{"formula": "CuLa2", "sg": "I4/mcm", "xc": "r2SCAN+rVV10", "volume [Å³ per atom]": 28.0}
{"formula": "Ti3S", "sg": "R-3c", "xc": "rev-vdW-DF2", "lowest optical phonon at the zone centre (negative if imaginary) [cm⁻¹]": 30.76}
{"formula": "AlYO3", "sg": "P2_1/m", "observed": "AlYO3 (P63/mmc): volume = 12.34 Å³/atom (diffraction)", "xc": "DFT (LDA)", "volume [Å³ per atom]": 13.0}
{"formula": "TlKI2", "sg": "R3m", "xc": "WC", "lowest optical phonon at the zone centre (negative if imaginary) [cm⁻¹]": 46.88}
{"formula": "AsSeCl", "sg": "P3m1", "xc": "PET-MAD-S 1.6+D3(BJ) (machine-learned potential)", "shear modulus (Hill average) [GPa]": 19.30, "Young's modulus (Hill average) [GPa]": 47.59, "elastic constant C11 [GPa]": 80.21, "elastic constant C12 [GPa]": 21.87, "elastic constant C13 [GPa]": 12.13, "elastic constant C33 [GPa]": 36.78}
{"formula": "gamma-CuTi", "sg": "P4/nmm", "case": "biaxial ε∥ = -1.5%, (110) plane", "xc": "DFT-HSE06", "density of states within about 0.2 eV of the Fermi level [states/eV per atom]": 0.427, "mean Fermi velocity [10⁵ m/s]": 4.948, "energy relative to the unstrained cell [meV/atom]": 6.342, "mean in-plane stress, positive in tension [GPa]": -4.980}
{"formula": "CSi2", "sg": "P2/m", "xc": "DFT-HSE06", "density of states within about 0.4 eV of the Fermi level [states/eV per atom]": 0.119}
{"formula": "GaCuS2", "sg": "Cc", "observed": "GaCuS2 (I-42d): volume = 18.72 Å³/atom (diffraction)", "xc": "DFT-PBEsol", "remark": "doubtful: it relaxed to a cell whose proportions differ from the given one's by over 8%", "volume [Å³ per atom]": 18.3}
{"formula": "Rb2CsAs", "sg": "Fm-3m", "xc": "DFT-HSE06", "lattice constant a [Å]": 8.614, "density [g/cm³]": 3.936, "mean distance to the nearest neighbour [Å]": 3.730}
{"formula": "Ba2Te2SeS", "sg": "P1", "xc": "DFT-r2SCAN", "remark": "doubtful: the k-mesh, or the interpolation on it, may be too coarse", "mean electron mass [electron masses]": 0.13}
{"formula": "Ga2Mg3Ca3", "sg": "P-62m", "xc": "DFT-PBEsol", "density of states within about 0.2 eV of the Fermi level [states/eV per atom]": 0.545, "shear modulus (Hill average) [GPa]": 15.34, "Young's modulus (Hill average) [GPa]": 40.15, "elastic constant C11 [GPa]": 54.93, "elastic constant C12 [GPa]": 24.90, "elastic constant C13 [GPa]": 29.34}
{"formula": "In4GaP2As3", "sg": "Imm2", "xc": "DFT-PBEsol", "energy of formation [eV per atom]": -0.21}